[r²SCAN+U+rVV10] Li2V4O11 [P-1]: bulk modulus B = 26 GPa
[r²SCAN] BaSc31Se32 [P4/mmm]: formation energy from the elements = -1.79 eV atom⁻¹
[r²SCAN] Ti3Ru6AlSi2 [Fddd], (113) surface: vacuum work function = 4.02 eV
[r²SCAN] Nb2VC2 [C2/m]: formation energy from the elements = -0.61 eV atom⁻¹
[r²SCAN] D019 Sc3In: volume per atom = 23.1 Å3/atom [observed: volume = 23.13 Å³/atom (diffraction)]
[r²SCAN] Dy12TiSi11O41(110) slab [Cm]: surface energy γ = 1.47 J/m^2
[r²SCAN] GdHf6TaO16 [P1]: shear modulus = 80 GPa, modulus of elasticity = 203 GPa
[HSE06 with spin-orbit coupling where it matters, averaged at 300 K, over all directions] TmAgSe2 [Pnma] (remark: without spin-orbit coupling): avg. m_h* at the HSE06 level = 0.68 m₀
[r²SCAN] Mg3ZnN [Pm-3m], (210) surface: surface energy γ = 1.14 J/m^2
[DD-RSH-CAM] palmierite-type Ba3V2O8: computed DD-RSH-CAM band gap = 7.22 eV [observed: optical gap = 3.57 eV (powder, diffuse reflectance edge)]
[HSE] CuBe2InTe4 [I-4]: computed smallest direct gap = 1.80 eV
[r²SCAN+rVV10] AlB [R3m]: bulk modulus B = 138 GPa
[r²SCAN+rVV10] Ba2Ca3Bi3 [P63/mcm]: volume per atom = 37.9 Å3/atom
[r²SCAN] SmPS4 [I4_1/acd]: formation energy from the elements = -1.25 eV atom⁻¹
[r²SCAN] Zn3N2 [P6_3mc]: bulk modulus B = 116 GPa
[r²SCAN] Li17Zr9N17 [P3m1]: crystal density = 4.30 g/cm3, decomposition energy (negative if stable) = 42 meV atom⁻¹, E_coh per atom = 4.98 eV atom⁻¹
[r²SCANh] Cs2Pd3Se4 [Fmmm]: computed smallest direct gap = 2.03 eV, computed fundamental gap including spin–orbit effects = 1.80 eV, crystal density = 5.64 g/cm3, decomposition energy (negative if stable) = -99 meV atom⁻¹
[r²SCAN] MnTiN2 [P4/mmm]: largest site-resolved magnetic moment = 3.33 μ_B, saturation magnetisation μ_0M_s = 0.00 T, abs(P(E_F)) = 0.00 %, lowest energy among non-FM spin configurations, referenced to FM = -39 meV per magnetic atom
[r²SCAN] SrSnTe2(01-13) slab [P-3m1]: surface energy γ = 0.26 J/m^2
[DD-RSH-CAM] Ca2NF [I4_1/amd]: computed DD-RSH-CAM band gap = 3.59 eV
[r²SCAN+U] Ni19FeO20 [C2/m], V(Ni)× center, Ni-rich conditions: formation enthalpy = 0.74 eV
[r²SCAN+rVV10] RbYGeO4 [Pnma], treated as non-magnetic: crystal density = 4.68 g/cm3, E_coh per atom = 5.57 eV atom⁻¹
[r²SCAN] BaV8O21 [P-1], neutral V vacancy, V-rich: formation enthalpy = 10.77 eV
[r²SCAN+rVV10] NASICON-type NaMo2(PO4)3(01-12) slab (remark: may be polar): surface energy γ = 1.01 J/m^2
[r²SCAN] Ti2Ir3O10 [Cmmm]: magnetic moment = 0.00 μB per atom
[HSE] Ca7Mg2Sb2Te6 [P-3m1]: computed VBM–CBM gap = 1.74 eV
[r²SCAN] Na2Mo2O7 [Cmce]: magnetic moment = 0.00 μB per atom
[r²SCAN] TmCo2Si2 [I4/mmm]: bulk modulus B = 166 GPa
[r²SCAN] SrRu2O4 [P2_1/m]: crystal density = 6.45 g/cm3, decomposition energy (negative if stable) = 152 meV atom⁻¹, E_coh per atom = 5.25 eV atom⁻¹, density of states at the Fermi energy = 0.23 per eV per atom
[r²SCAN] Gd2Ge2O7 [P1]: shear modulus = 48 GPa, modulus of elasticity = 126 GPa
[an estimate of Ce³⁺'s light (r²SCAN+U ΔSCF and a learned potential's force constants, scaled to measurement)] Sr6YAl(BO3)6 [R-3]: estimated E_em (Ce³⁺, 5d→4f) = 3.40 eV
[r²SCAN] Ta4Ag3Al4C2 [P-3m1], (0001) surface (remark: on (0001), next to Ag): r2SCAN activation energy for H2O dissociation from the gas phase = 1.22 eV, r²SCAN barrier height ΔE‡ for dissociating adsorbed H2O = 1.51 eV, TS energy for H2O bond scission calculated with the r2SCAN meta-GGA = 1.22 eV, r2SCAN final-state (FS) energy of H2O split into neighbouring adsorbates = 0.57 eV